Computed values

Cs2Sn2Cl3I3 [#47] / PET-OMAD-S+D3(BJ) (machine-learned potential) (remark: without LO-TO splitting) / highest optical phonon frequency at Γ 138 1/cm
simple cubic elemental tin / AM05+SOC / density of states within about 0.4 eV of the Fermi energy 0.552 states/eV per atom
Ga2SeS [P-3m1] / PET-MAD-S 1.6+D3(BJ) (machine-learned potential) / elastic constant C44 10.10 GPa / Poisson's ratio (Voigt–Reuss–Hill average) 0.255
CdHgO2 [#123], under biaxial strain of -1.5% in the (001) plane / PBE / lattice strain perpendicular to the (001) planes 2.328 %
Lu3Pt2CoBi3 [#44] / PBE / density of states within about 0.2 eV of the Fermi energy 0.541 states/eV per atom
B4 magnesium monoxide / GW (G0W0@LDA) / calculated band-gap energy 6.00 eV [observed: MgO (Fm-3m): band gap = 7.7 eV (approximate)]
InGaN2 [#115] / PET-MAD-S 1.6 (machine-learned potential) / lowest optical-branch frequency at the BZ center (negative for an imaginary mode) 152.2 1/cm
Cu6ZnBi [Pmm2], +2% biaxial strain in the (010) plane / PBE / average volume per atom 14.6 Å^3/atom
NbMoSe4, nanosheet / GFN1-xTB (tight binding) / density of states within about 0.2 eV of the Fermi energy 0.720 states/eV per atom
dinickel germanide [#194] / revTPSS / enthalpy of formation -0.38 eV/atom [observed: Ni2Ge (Pnma): formation enthalpy = -26.3 kcal/mol, or -0.38 eV/atom (298 K)]
ThPd2Ge2 [#139] / r2SCAN / enthalpy of formation -0.85 eV/atom
normal spinel magnesium aluminium oxide / rigid-ion Morse (force field) / bulk modulus B 210 GPa [observed: bulk modulus = 196 GPa (spinel, from measured single-crystal elastic constants)]
rock-salt AgBr [Fm-3m], started as P21/m / r2SCAN / bulk modulus B 45 GPa [observed: bulk modulus = 40.5 GPa (rock salt, single crystal, 300 K, adiabatic, from single-crystal elastic constants, ultrasonic pulse)]
tetragonal WSi2 [I4/mmm], -2% uniaxial strain along [001] / PET-OMat-S (machine-learned potential) (remark: without LO-TO splitting) / highest optical phonon frequency at Γ 459 1/cm [observed: WSi2 (I4/mmm): highest zone-centre phonon = 450 cm⁻¹ (film, Raman scattering)]
Hf2ZrSe6 [#164] / PBE+D3(BJ) / lattice parameter a 3.725 Å / c-axis lattice parameter 18.18 Å / D_calc 7.010 g/cm^3 / mean nearest-neighbour distance 2.674 Å / shortest bond length from Se to its first coordination sphere 2.671 Å / d_max from Se to its first coordination shell 2.680 Å
L12 Au3Ni [Pm-3m], at 4 GPa / PBEsol (remark: without LO-TO splitting) / highest optical phonon frequency at Γ 188 1/cm
rhombohedral ferric fluoride / LDA (remark: doubtful: it relaxed to a cell whose proportions differ from the given one's by over 8%) / calculated band-gap energy 1.56 eV
NbWO4 [#119], under biaxial strain of +2.4% in the (001) plane / PBE / average volume per atom 12.0 Å^3/atom
Au3In [#225] / PBEsol / density of states within about 0.2 eV of the Fermi energy 0.282 states/eV per atom / Fermi velocity averaged over the Fermi surface 13.40 10⁵ m/s
Zr3Cl4F2, nanosheet, +0.75% in-plane uniaxial strain perpendicular to the shortest lattice vector / HSE06@PBE / calculated direct band gap 1.899 eV
platinum [#225] / PBE / Poisson's ratio (Voigt–Reuss–Hill average) 0.407 / isotropic aggregate VP 3.845 km s⁻¹ / transverse sound velocity vt of the polycrystalline aggregate 1.525 km s⁻¹ / Debye characteristic temperature from elastic data 205.8 K [observed: Poisson's ratio = 0.377, longitudinal speed of sound = 4.131 km/s (298 K, quasi-isotropic), transverse speed of sound = 1.747 km/s (cubic, 0 K), Debye temperature = 234 K (0 K)]
HfZr2TiO8 [#6] / PBE / shortest bond length from Ti to its first coordination sphere 1.943 Å / d_max from Ti to its first coordination shell 2.330 Å
Sn3SiGe4 [#156], under biaxial strain of -1.5% in the (11-20) plane / PBE+SOC / average volume per atom 27.6 Å^3/atom
InBSb2 [#160] / PBE / lattice parameter a 4.154 Å / c-axis lattice parameter 21.51 Å / D_calc 5.720 g/cm^3 / mean nearest-neighbour distance 2.455 Å